{"compound": "monoclinic Ni8Co2Rh", "space_group": "C2/m, No. 12", "system": "(010)-plane biaxial strain: -2.4%", "method": "MS-B86bl", "density of states N(E) averaged over approximately EF ± 0.4 eV [states/eV per atom]": 1.020, "spin polarisation of the electronic states near the Fermi level [%]": -60.70, "maximum local spin moment [μ_B]": 1.839}
{"compound": "trigonal Sn3Cu3Au4Ni2", "space_group": "P3m1, No. 156", "method": "r2SCAN", "remark": "doubtful: the cells may differ in a second way, such as a distortion that only some of them made, so their differences needn't come from the stated change", "density of states N(E) averaged over approximately EF ± 0.4 eV [states/eV per atom]": 0.430}
{"compound": "hexagonal GaMo3C2", "space_group": "P6_3/mmc, No. 194", "method": "AM05", "density of states N(E) averaged over approximately EF ± 0.4 eV [states/eV per atom]": 0.671}
{"compound": "hexagonal Fe6TiGe4Si2", "space_group": "P6/mmm, No. 191", "system": "[1-100] axis strained uniaxially by -1.5%", "method": "HSEsol", "remark": "doubtful: the run may have ended in a false, metastable or unconverged electronic or spin state", "density of states N(E) averaged over approximately EF ± 0.4 eV [states/eV per atom]": 0.326, "maximum local spin moment [μ_B]": 2.601}
{"compound": "rhombohedral Al3VZr2", "space_group": "R-3m, No. 166", "system": "ferromagnetic (0001) planes stacked antiferromagnetically", "method": "r²SCAN-L", "density of states N(E) averaged over approximately EF ± 0.4 eV [states/eV per atom]": 0.605, "maximum local spin moment [μ_B]": 1.738}
{"compound": "tetragonal MnN (manganese mononitride)", "space_group": "I4/mmm, No. 139", "system": "(100)-plane biaxial strain: +2%", "experiment": "unstrained MnN (theta-MnN, tetragonally distorted NaCl type, I4/mmm): ordered moment = 3.3 μB (for Mn, 300 K, neutron powder diffraction)", "method": "PBEsol", "density of states N(E) averaged over approximately EF ± 0.4 eV [states/eV per atom]": 0.505, "maximum local spin moment [μ_B]": 2.872, "strain energy per atom [meV per atom]": 9.515, "average in-plane normal stress (+ tensile, − compressive) [GPa]": 8.971}
{"compound": "Nb4Al2BC", "space_group": "P312", "system": "on the lattice of Nb4Ga2BC", "method": "PBEsol", "density of states N(E) averaged over approximately EF ± 0.4 eV [states/eV per atom]": 0.364}
{"compound": "rhombohedral AuFe", "space_group": "R-3m, No. 166", "system": "ferromagnetic (11-20) planes stacked antiferromagnetically", "experiment": "AuFe (P4/mmm): ordered moment = 2.5 μB (film, for Fe)", "method": "PBEsol+SOC", "density of states N(E) averaged over approximately EF ± 0.4 eV [states/eV per atom]": 1.285, "maximum local spin moment [μ_B]": 2.684, "max. abs. orbital moment on a single atom [μ_B]": 0.034, "energy difference E − E(FM start) [meV per Fe atom]": 231.7}
{"compound": "monoclinic W2Nb4Si3Ge", "space_group": "Cm, No. 8", "method": "HISS", "density of states N(E) averaged over approximately EF ± 0.4 eV [states/eV per atom]": 0.423}
{"compound": "trigonal InB7P6As2", "space_group": "P3m1, No. 156", "system": "(0001)-plane biaxial strain: +1.6%", "method": "PBEsol+D3(BJ)", "density of states N(E) averaged over approximately EF ± 0.4 eV [states/eV per atom]": 0.120}
{"compound": "tetragonal CoMnCaBaO5", "space_group": "I4/mmm, No. 139", "method": "PBEsol", "density of states N(E) averaged over approximately EF ± 0.4 eV [states/eV per atom]": 0.457, "spin polarisation of the electronic states near the Fermi level [%]": -34.72, "maximum local spin moment [μ_B]": 2.997}
{"compound": "La3Co7Pd2", "space_group": "R-3m", "method": "r2SCAN", "density of states N(E) averaged over approximately EF ± 0.4 eV [states/eV per atom]": 0.791, "spin polarisation of the electronic states near the Fermi level [%]": -52.90, "maximum local spin moment [μ_B]": 1.643}
{"compound": "orthorhombic Au4Ti", "space_group": "Pnma, No. 62", "system": "(001)-plane biaxial strain: +0.75%", "method": "SG4", "density of states N(E) averaged over approximately EF ± 0.4 eV [states/eV per atom]": 0.455}
{"compound": "triclinic Au2SrBa3O", "space_group": "P1, No. 1", "method": "r2SCAN", "density of states N(E) averaged over approximately EF ± 0.4 eV [states/eV per atom]": 0.688}
{"compound": "orthorhombic ZrHfCd2N4", "space_group": "Imma, No. 74", "system": "ordered Imma structure with 62% unlike-atom pairs", "method": "PBEsol", "density of states N(E) averaged over approximately EF ± 0.4 eV [states/eV per atom]": 0.122, "isotropic shear modulus μ (Hill approximation) [GPa]": 84.78, "E_Hill [GPa]": 222.9, "largest normal-mode wavenumber at the simulation cell's Brillouin-zone center [1/cm]": 611.0, "energy relative to the ordered P2/m structure [meV per atom]": 100.8, "isotropic Poisson ratio (VRH)": 0.315}
{"compound": "orthorhombic GaAlCa2N2", "space_group": "Ima2, No. 46", "method": "PBEsol", "remark": "doubtful", "density of states N(E) averaged over approximately EF ± 0.4 eV [states/eV per atom]": 0.166}
{"compound": "Sr2PtAuGa12", "space_group": "I4/mmm", "system": "on the lattice of Sr2PtAuAl12", "method": "HSE03", "density of states N(E) averaged over approximately EF ± 0.4 eV [states/eV per atom]": 0.261}
{"compound": "tetragonal Cu2MnMgN", "space_group": "P4/mmm, No. 123", "method": "HSE06", "density of states N(E) averaged over approximately EF ± 0.4 eV [states/eV per atom]": 0.220, "maximum local spin moment [μ_B]": 3.556}
{"compound": "monoclinic Mo8Cr2Ta", "space_group": "C2/m, No. 12", "method": "HSE06", "density of states N(E) averaged over approximately EF ± 0.4 eV [states/eV per atom]": 0.431}
{"compound": "W2MoSiC4", "space_group": "P3m1", "system": "P3m1 order with 40% unlike pairs", "method": "OFR2", "density of states N(E) averaged over approximately EF ± 0.4 eV [states/eV per atom]": 0.558}
{"compound": "monoclinic VBr3 (vanadium(III) bromide)", "space_group": "C2/m, No. 12", "system": "FM ordering", "method": "LDA", "density of states N(E) averaged over approximately EF ± 0.4 eV [states/eV per atom]": 0.812, "spin polarisation of the electronic states near the Fermi level [%]": 99.90, "maximum local spin moment [μ_B]": 1.864}
{"compound": "trigonal W3TaS7Te", "space_group": "P3m1, No. 156", "method": "OFR2", "density of states N(E) averaged over approximately EF ± 0.4 eV [states/eV per atom]": 0.211}
{"compound": "TiNbMn4", "space_group": "P-3m1", "method": "HSE06", "density of states N(E) averaged over approximately EF ± 0.4 eV [states/eV per atom]": 0.802}
{"compound": "monoclinic Ru2Bi3ScO9", "space_group": "C2/m, No. 12", "method": "r²SCAN+rVV10", "density of states N(E) averaged over approximately EF ± 0.4 eV [states/eV per atom]": 0.272, "spin polarisation of the electronic states near the Fermi level [%]": -71.49, "maximum local spin moment [μ_B]": 0.761}